Simulation summary

Compound & Space group & System & experiment & Method & Remark & Result \\
\hline
Fe2Ni & P-3m1 & Cu substituting for Ni, 1 in 9 & - & GGA-PBEsol & - & average DOS within approximately ±0.4 eV of the Fermi level 1.275 states/eV per atom; DOS spin polarization near EF -34.11 %; cell spin magnetic moment 48.48 μ_B; maximum atom-resolved spin moment 2.381 μ_B \\
niobium molybdenum rhenium sulfide (NbMoReS6) & Cm, no. 8 & - & - & r2SCAN+D3(BJ) & - & electron band mass 0.82 m0 \\
vanadium silicide (VSi2) & - & thin (001)-oriented layer, ~10 Å thick, outermost V replaced by Ta & - & RPBE & - & work function Φ 3.6 eV \\
CoRuSb2Si2 & R3m, no. 160 & - & - & SevenNet-l3i5 (machine-learned potential) & without LO-TO splitting & highest-frequency Γ mode without LO–TO splitting 288 cm^-1 \\
beta-GaSe & P63/mmc, no. 194 & 2D sheet, 4L & GaSe (P63/mmc): band gap 2.3 eV (film, 3 layers, 77 K, scanning tunnelling spectroscopy) & PBE+D3(BJ) & - & calculated E_gap 1.2 eV \\
InGa2N3 & P63mc & Mg substituting for Ga (site 1 of 2), 1 in 12 & - & PET-OMat-S (machine-learned potential) & - & substitutional energy 0.1 eV \\
Bi2Sb2Se3Te3 & - & 2D sheet & - & HSEsol & doubtful & IP 6.0 eV \\
lanthanum oxide (LaO) & Fm-3m, no. 225 & (110) face, 9.0 Å slab & - & PBE+D4 & - & average DOS within approximately ±0.2 eV of the Fermi level 0.690 states/eV per atom \\
Rh2Sn intermetallic & Pnma, no. 62 & (010) face, 4.2 Å slab & - & GGA-PBEsol & - & average distance from each atom to its closest neighbor 2.636 Å; slab thickness between the outermost nuclei 2.683 Å; separation of the closest pair of atoms 2.610 Å \\
GeO8Sn3 & Immm, no. 71 & indium at the tin position (site 1 of 2), 1 out of 6 & - & MACE-MPA-0 (machine-learned potential) & - & substitutional energy 1.5 eV \\
GeMg8Si3 & Pm-3m, no. 221 & - & - & PET-OMat-S (machine-learned potential) & - & modulus of rigidity (Hill average) 44.82 GPa; Young's modulus (Voigt–Reuss–Hill average) 108.3 GPa; Γ-point frequency of the computational cell's topmost phonon branch 321.4 cm^-1; alloy formation enthalpy from the Fm-3m parent compounds Mg2Si and Mg2Ge -0.557 meV/atom; νH 0.208; polycrystalline longitudinal sound velocity 7.347 km/s \\
titanium tungsten telluride (TiWTe8) & P422, no. 89 & - & - & PET-MAD-S 1.6 (machine-learned potential) & - & bulk elastic modulus 28 GPa \\
gallium aluminum nitride (GaAlN2) & P3m1, no. 156 & - & - & SevenNet-l3i5 (machine-learned potential) & - & volume per atom 11 Å³/atom \\
strontium tin sulfide (SrSnS2) & P21/c, no. 14 & (010) face, 11.7 Å slab & - & GGA-PBEsol & - & surface energy γ 0.3 J m⁻² \\
GeNiPtSi(010) & P21/m, no. 11 & 7.0 Å slab & - & GGA-PBEsol & - & work function Φ 4.8 eV \\
As2GaIn3P2 & Pm, no. 6 & neutral arsenic vacancy defect (next to 1 Ga and 3 In), calculated in a cell of 32 atoms & - & GGA-PBEsol & - & calculated largest spacing between adjacent energy levels near the Fermi level 0.459 eV; calculated ε(lowest unoccupied) − ε(highest occupied) 0.000 eV \\
Ge2MoSi2Ti(100) & C2, no. 5 & 8.4 Å slab & - & GGA-PBEsol & - & calculated E_gap 0.0 eV \\
NSSe2Tl3 & Cm, no. 8 & - & - & PET-MAD-S 1.6 (machine-learned potential) & doubtful: it relaxed to a cell whose proportions differ from the given one's by over 8% & volume per atom 26 Å³/atom \\
β-Ga2O3 & C2/m & (100) surface, 6.0 Å film & bulk Ga2O3 (β, C2/m): smallest direct gap 4.9 eV (ARPES) & GGA-PBEsol & - & calculated minimum direct energy gap 2.241 eV \\
Al3AsInP3 & Cm, no. 8 & - & - & GGA-PBEsol & - & theoretical density 3.412 g/cc; average distance from each atom to its closest neighbor 2.397 Å; cell parameter a 7.940 Å; lattice parameter b 7.951 Å; lattice parameter c 6.861 Å; lattice angle β of the conventional cell 125.2 degrees \\
MgCdZnO3 & Cm & neutral Zn interstitial, 36-atom cell, from the pure elements & - & GGA-PBE & doubtful: it includes the strain energy of another functional's geometry & E_f 3.2 eV \\
W2Mo3 & C2/m & (100) surface, 3.5 Å film & - & GGA-PBE & - & work function Φ 4.2 eV \\
indium telluride (In2Te3) & Immm, no. 71 & neutral tellurium vacancy defect (site 1 of 4), calculated in a cell of 30 atoms & - & r²SCAN & - & average DOS within approximately ±0.4 eV of the Fermi level 0.440 states/eV per atom \\
sodium tantalum niobium oxide (Na2TaNbO6) & R-3, no. 148 & (11-20) face, 8.2 Å slab & - & MACE-MPA-0 (machine-learned potential) & - & surface energy γ 1.0 J m⁻² \\